TlAgMgHgS4 in I-4, tetragonal; DFT-r2SCAN; average volume per atom: 25.0 A^3/atom
cesium copper tungsten telluride CsCuWTe4 in I-4, tetragonal; r2SCAN+rVV10; average volume per atom: 34.0 A^3/atom
dibarium ferrite (Ba2Fe2O5) in P4/mmm, tetragonal; DFT-HSE06; average volume per atom: 14.2 A^3/atom
dicalcium lead tetraoxide (Ca2PbO4) in Pbam, orthorhombic; DFT-r2SCAN; average volume per atom: 13.8 A^3/atom; vs experiment: volume = 13.73 Å³/atom (diffraction)
cesium zinc beryllium telluride Cs2Zn2BeTe4 in Ibam, orthorhombic; DFT-r2SCAN; average volume per atom: 33.5 A^3/atom
Th7Ge2Si11 in Pm, monoclinic; DFT-r2SCAN; average volume per atom: 21.3 A^3/atom
MgIn4As4Te in C2/m, monoclinic; r2SCAN+rVV10; average volume per atom: 28.9 A^3/atom
sodium lanthanum oxide (NaLaO2) in R-3m, rhombohedral; DFT-r2SCAN; average volume per atom: 15.5 A^3/atom
Li31Zr16N31 in Cm; DFT-r2SCAN; average volume per atom: 10.4 A^3/atom
Zr19Te20 in Pm; DFT-r2SCAN; average volume per atom: 25.0 A^3/atom
manganese niobium oxide MnNb2O3 in P4/mmm, tetragonal; DFT-PBEsol; average volume per atom: 11.6 A^3/atom
Hg8Cd7PdO16 in C2/m; DFT-HSE06; average volume per atom: 16.0 A^3/atom
silver zinc gallium sulfide AgZn2GaS4 in I-42m, tetragonal; DFT-r2SCAN; average volume per atom: 20.5 A^3/atom
Li2Tl3AgIn6Se12 in I-4, tetragonal; r2SCAN+rVV10; average volume per atom: 28.2 A^3/atom
Sr9O6N2 in P-31m, trigonal; DFT-HSE06; average volume per atom: 19.1 A^3/atom
LiZnSnSbO6 in R3, rhombohedral; r2SCAN+rVV10; average volume per atom: 10.7 A^3/atom